First-principles data

Formula; Space group; System; Method; Remark; Result; expt.
HfTi3NbN5; R3m; -; SevenNet-0 (machine-learned potential); -; heat of formation -1.62 eV per atom; -
rokühnite (Cl2FeH4O2); -; biaxial ε∥ = +0.5%, (010) plane; DFT (PBEsol); -; net spin moment 0.44 μ_B/atom; unstrained Cl2FeH4O2 (C2/m): saturation moment per atom = 0.4722 μB (in a saturating field, 4 K, static-field magnetization)
ordered W0.75Mo0.25S2; Pmm2, orthorhombic; -; GFN1-xTB (tight binding); -; electron effective mass 0.82 m₀; -
B2Fe2NiPt; Fmm2, orthorhombic; -; r2SCAN+rVV10; doubtful: it includes the strain energy of another functional's geometry; heat of formation -0.17 eV per atom; -
CoMnO6Y2; P-6m2, hexagonal; biaxial ε∥ = -1%, (11-20) plane; DFT (PBEsol); not the ground state; c 11.16 Å; -
AgLi3Se2; Cmme, orthorhombic; -; DFT (PBEsol); doubtful; direction-averaged hole mass mh (harmonic mean) 2.297 m₀; -
CNa6O; P-6m2, hexagonal; -; DFT (PBE); -; V/N 18.5 Å³ per atom; -
AlGa4InP6; Cm, monoclinic; -; HSE06@PBE; -; calculated lowest direct band-gap energy E_dir 2.115 eV; -
AlCoPt; P3m1, trigonal; -; DFT (PBEsol); -; V/N 13.0 Å³ per atom; -
Nb4CN3; Pm; -1% biaxial strain in the (100) plane; DFT (PBE); -; "cell length a 5.396 Å; b 3.067 Å; c 5.984 Å; density 7.396 g/cc; mean nearest-neighbour distance 2.056 Å; minimum first-shell coordination distance d_min of C 2.181 Å"; -
ordered Ta0.25Nb0.75N; C2, monoclinic; -; DFT (PBEsol); -; V/N 10.7 Å³ per atom; -
N5Sc4Y; C2/m, monoclinic; -; DFT (PBEsol); doubtful: it includes the strain energy of another functional's geometry; heat of formation -2.01 eV per atom; -
ordered AlSb0.75P0.25; P-43m, cubic; ε_biax = -3% in the (001) plane, all other strains zero; DFT (PBEsol); -; calculated energy band gap 0.63 eV; -
ordered TiSi0.5Ge0.5; P21/m, monoclinic; biaxial ε∥ = -0.5%, (001) plane; PET-OMat-S (machine-learned potential); -; "ΔE vs. the undeformed cell 0.584 meV atom⁻¹; direction-averaged in-plane stress σip (positive for tension) -1.187 GPa"; -
S8Sn3Zr; R-3m, rhombohedral; biaxial ε∥ = +0.75%, (0001) plane; HSE06@PBE; -; calculated energy band gap 1.55 eV; -
CoFe9PdPt; Pm, monoclinic; -; PET-OMat-S (machine-learned potential); -; "GH 56.81 GPa; isotropic Young's modulus in the Voigt–Reuss–Hill (VRH) scheme 152.7 GPa; Hill-averaged Poisson ratio 0.344; polycrystalline longitudinal elastic wave velocity vl 5.016 km/s; transverse elastic wave velocity in the polycrystal 2.445 km/s; elastic Debye temperature θD 351.7 K"; -
orthorhombic perovskite lanthanum chromite; -; FM ordering; hybrid DFT (HSE06); -; net spin moment 0.60 μ_B/atom; -
CuH2NaSe2; Pccm, orthorhombic; with the lattice vectors of NaCuH2S2; PBE+D3(BJ); doubtful: it relaxed to a cell whose proportions differ from the given one's by over 8%; calculated energy band gap 1.52 eV; -
Heusler AlFe2Mn; -; under uniaxial strain of +1.6% in the [110] direction; DFT (PBEsol); "not the ground state; doubtful"; "density of states N(E) averaged over approximately EF ± 0.2 eV 0.464 states/eV per atom; spin polarization near EF 82.27 %"; -
Al2BaO6Zr; R32, rhombohedral; at p = 1.5 GPa; HSE06@PBE; -; calculated lowest direct band-gap energy E_dir 5.077 eV; -
ordered Sc0.5Al0.5N; R-3m, rhombohedral; at p = 12 GPa; DFT (PBEsol); -; direction-averaged hole mass mh (harmonic mean) 0.470 m₀; -
Li2GeO3; Cmc21; +0.5% biaxial strain in the (010) plane; DFT (r2SCAN); doubtful; direction-averaged hole mass mh (harmonic mean) 2.900 m₀; -
Ta2NbSi6; C222; +2.4% uniaxial strain along [010], other dimensions held; DFT (PBEsol); -; "mean nearest-neighbour distance 2.577 Å; minimum first-shell coordination distance d_min of Ta 2.615 Å; distance from Ta to its farthest first-shell neighbor 2.832 Å"; -
AlGeHPb; P3m1, trigonal; under uniaxial strain of -1.5% in the [0001] direction; DFT (PBEsol); -; "cell length a 4.239 Å; c 4.670 Å; density 7.035 g/cc; mean nearest-neighbour distance 2.117 Å; minimum first-shell coordination distance d_min of H 1.731 Å; distance from H to its farthest first-shell neighbor 1.731 Å"; -
ClGePYb; R3m, rhombohedral; ε_biax = +1.6% in the (0001) plane, all other strains zero; rev-vdW-DF2; -; "mean nearest-neighbour distance 2.628 Å; minimum first-shell coordination distance d_min of Yb 2.697 Å; distance from Yb to its farthest first-shell neighbor 2.868 Å"; -
SnSe2; -; sheet; hybrid DFT (HSE06); -; CBM depth below vacuum 5.15 eV; -
potassium pyrovanadate; C2/m, monoclinic; -; PBE+U; -; "cell length a 10.50 Å; b 6.345 Å; c 7.378 Å; lattice parameter β (conventional cell) 101.3 deg"; a = 10.222, b = 6.231, c = 7.282 Å (powder X-ray diffraction, on the paper's own axes)
Co3Mn3S8; R-3m, rhombohedral; biaxial ε∥ = +2.4%, (0001) plane; BLYP; -; "density of states N(E) averaged over approximately EF ± 0.4 eV 0.608 states/eV per atom; spin polarization near EF 20.70 %; highest spin magnetic moment among all atomic sites 2.933 μ_B"; -
B6C6CaLu; R3m, rhombohedral; -; PET-OMat-S (machine-learned potential); doubtful: it relaxed to a cell whose proportions differ from the given one's by over 8%; V/N 9.9 Å³ per atom; -
antimony telluride; R-3m, rhombohedral; biaxial ε∥ = +2%, (0001) plane; PBE+D3(BJ); -; "ΔE vs. the undeformed cell 5.278 meV atom⁻¹; direction-averaged in-plane stress σip (positive for tension) 1.326 GPa"; -
ω-Ta; P6/mmm; -; PET-MAD-S 1.6 (machine-learned potential); -; V/N 18.2 Å³ per atom; Ta (P-421m): volume = 18.41 Å³/atom (diffraction)
ordered WSe1.5S0.5; -; sheet; r2SCAN+rVV10; -; direction-averaged hole mass mh (harmonic mean) 0.431 m₀; -